First-principles data

Cs2Li2SiO4 (P-1) / r²SCAN / ΔH$_f$ -2.37 eV per atom
Li$_5$O$_5$Sb (C2/m) / r²SCAN / ΔH$_f$ -2.04 eV per atom
AsCa$_4$OSb (I4mm) / rev-vdW-DF2 / magnetization M 0.00 μ_B/atom
AsInTeZn (R3m) / Meep, on r2SCAN+rVV10 with the gap of HSE06 / wire grid polarizer contrast ratio at 365 nm 21.2 dB / wire grid polarizer transmission (365 nm) 70 %
BiO$_4$Te (Cc) / GGA-PBEsol / calculated density 7.96 g/cm³ / energy relative to competing phases -20 meV/atom
beta-B$_4$LaO$_{12}$Sc$_3$ (R32) / HSE06 / phonon thermal conductivity in the direction of highest conductivity at 300 K from HSE06 Boltzmann transport calculations 3.49 W/m-K
Mg2VSbO6 (R3) / r2SCAN+U / rigidity modulus 90 GPa / E 233 GPa
Tb$_5$Te$_6$(010) surface (C2/m) / r2SCAN+rVV10 / workfunction 3.22 eV
Fe$_2$Ni$_3$(20-1) surface (C2/m) / r²SCAN / γ$_{surf}$ 2.49 J/m²
NaMnCl3 (R-3) / r2SCAN+U (remark: the magnetic order is undecided) / magnetization M 0.00 μ_B/atom
Mg$_4$O$_5$V (C2/m), temperature: 300 / r2SCAN+U (remark: without scattering by spins) / average lattice thermal conductivity of the isotopically pure crystal at 300 K (BTE, r2SCAN+U) 30.31 W/m-K / κ$_L$ along a at 300 K (BTE, r2SCAN+U) 27.57 W/m-K / c-axis lattice thermal conductivity at 300 K from the Boltzmann transport equation with r2SCAN+U 25.75 W/m-K
anti-Ruddlesden-Popper Ca$_4$OSb$_2$, temperature: 300 / Boltzmann equation in the hybrid HSE06 / avg. phonon linewidth/frequency (300 K, BTE, HSE06) 48.28 %
CoGa$_8$Sc$_2$ (P4/mmm) / r²SCAN / transport spin polarisation P$_t$ (negative for minority spin) 0.00 % / lowest Drude plasma frequency in any crystal direction 3.55 eV / largest principal value of the plasma frequency tensor 5.48 eV / resistivity–MFP product 15.0 10⁻¹⁶ Ω m² / ρλ along the best axis 12.5 10⁻¹⁶ Ω m² / resistivity times electron mean free path along the axis where the product is largest 25.5 10⁻¹⁶ Ω m²
Cu2MgGeTe4 (I-42m) / r2SCAN with independent particles and HSE06's gap, where absorption reaches 1 per μm (remark: by direct transitions alone, 0.10 eV above the indirect gap) / threshold energy hν for an absorption coefficient of 1 per micron 0.97 eV
FeSi-type SbZr / r²SCAN / rigidity modulus 61 GPa / E 155 GPa
GePdSc (P-62m) / isotropic Eliashberg theory in PBEsol / isotropic Eliashberg T$_c$ 1.6 K [measured: superconducting temperature 0.9 K (by resistivity and heat capacity, on a polycrystal)]
O$_{12}$W$_4$Zr(21-1) surface (P2$_1$/c) / r2SCAN+rVV10 / workfunction 4.85 eV
CrNbO$_4$ (C2/m), temperature: 300, mass of: Nb, mass: 180.9 / Boltzmann equation in r2SCAN+U, with Nb's mass set to 180.9 (remark: without scattering by spins) / directionally averaged κ$_L$ at 300 K from the r2SCAN+U phonon BTE with one element's mass altered 20.48 W/m-K / phonon thermal conductivity κ$_{ph}$ in the best heat-conducting direction at 300 K with the mass of one atomic species altered (Boltzmann transport, r2SCAN with a Hubbard U correction) 29.13 W/m-K / κ$_{lat}$ along the lowest-conductivity axis (T = 300 K, BTE, r²SCAN+U, mass of one atomic species changed) 15.32 W/m-K / r²SCAN+U Boltzmann-transport phonon thermal conductivity anisotropy factor (maximum/minimum) at 300 K with one element's atomic mass altered 1.90 / directionally averaged lattice thermal conductivity of the isotopically pure crystal at 300 K from the Boltzmann transport equation using r²SCAN+U, with an altered atomic mass for one element 20.51 W/m-K / lattice thermal conductivity along the a axis at 300 K from the Boltzmann transport equation using r²SCAN+U, with the mass of one element altered 16.15 W/m-K
BiO$_6$VZn$_2$ (P-1) / r2SCAN+rVV10 / theoretical VBM–CBM gap 2.94 eV [measured: band gap 2.4 eV (powder, diffuse reflectance)]
Na2WO4 (Fd-3m), (100) surface / r²SCAN / γ$_{surf}$ 0.54 J/m²
Fe$_7$Ni$_2$(11-21) surface (P-3m1) / r²SCAN / γ$_{surf}$ 2.58 J/m²
B2 ScRu (Pm-3m) / r²SCAN / r2SCAN resistivity of a square wire of width 8 nm at 300 K 11.5 micro-ohm cm
NaAg3Al2 (P6/mmm) / r²SCAN / magnetization M 0.00 μ_B/atom
BaO$_2$Zn(0001) surface (P3$_1$21) / r2SCAN+rVV10 / γ$_{surf}$ 1.09 J/m²